CsFe4S4I in Cmmm was studied in r2SCAN, where its volume equals 26 Å³ per atom.

Measurements on As2 O3 (P21/c) find a volume of 16.56 Å³/atom (diffraction). As2 O3 in P21 was studied in r2SCAN+D4, where its volume equals 17 Å³ per atom.